ScAlO3 (I4/mcm) by GGA-PBEsol => theoretical band gap 2.73 eV
Ti3CoNi4Si4 (Pm) by GGA-PBEsol => lattice parameter a 5.906 angstrom, lattice constant b 3.602 angstrom, lattice constant c 6.948 angstrom, crystallographic density D_x 6.181 g/cm^3, ⟨d_NN⟩ 2.333 angstrom, angle β between the conventional lattice vectors a and c 92.38 °
ordered InP0.2As0.8 (R3m) by LDA (remark: doubtful: it includes the strain energy of another functional's geometry) => ΔH_f -0.20 eV atom⁻¹
PbSnO2 (Cmc21), at 4.5 gigapascals by r2SCAN+rVV10 => V/N 16.3 Å³ per atom
LiNbO3-type TiFeO3 by LAK => maximum local spin moment 3.799 μ_B [experimental value: TiFeO3 (R-3): ordered moment = 4 μB (for Fe, approximate, neutron diffraction)]
Cu2PH (P-6m2), at 6 GPa by CHGNet 0.3.0 (machine-learned potential) => V/N 13.4 Å³ per atom
CaSnPbCl6 (P312) by GGA-PBEsol (remark: doubtful) => average electronic part of the relative permittivity 3.933, direction-averaged n(0) 1.983
WMo3S2Se6 (Cm), (100) biaxial strain, ε = -1.5% by GLLB-SC => hole conductivity effective mass (directional harmonic mean) 1.136 m0
CuAu-ordered Ga0.5Al0.5As (P-4m2), (001) biaxial strain, ε = -1.5% by GGA-PBE => hole conductivity effective mass (directional harmonic mean) 0.142 m0, strain energy E_s 3.749 meV atom⁻¹, mean biaxial stress (tension positive) -1.689 GPa
In4B2As3Sb3 (C2) by MACE-MPA-0 (machine-learned potential) => ΔH_f 0.08 eV atom⁻¹
SnSb (P6/mmm) by GGA-PBEsol => mean density of states in a window of roughly ±0.2 eV centred on E_F 0.506 states/eV per atom, average band velocity magnitude at E_F 13.65 10⁵ m/s
Ba2CoWO6 (Fm-3m), +0.75% biaxial strain in the (001) plane by r2SCAN+rVV10 => spin polarisation in the vicinity of the Fermi level -100 %, maximum local spin moment 2.706 μ_B [experimental value: unstrained Ba2CoWO6 (cubic double perovskite, rock-salt ordered, Fm-3m): ordered moment = 2 μB (powder, for Co, 2 K, neutron diffraction)]